LiNO3·3H2O (Cmcm): calculated and measured properties

Formation energy
- lab: -1375 kJ/mol for LiNO3(H2O)3, or -1.018 eV/atom (formation enthalpy, 298 K)
- lab: -1374 kJ/mol for LiNO3(H2O)3, or -1.017 eV/atom (formation enthalpy)
- calculated, r²SCAN+rVV10: -1.073 eV/atom
- calculated, r²SCAN+D4: -1.062 eV/atom

Density
- lab: 1550 kg/m³, or 1.55 g/cm³
- lab: 1.6 g/cm³
- calculated, r²SCAN+D4: 1.66 g/cm³
- calculated, r²SCAN+rVV10: 1.69 g/cm³

Volume
- lab: 9.26 Å³/atom (diffraction)
- calculated, r²SCAN+rVV10: 8.64 Å³/atom
- calculated, r²SCAN+D4: 8.77 Å³/atom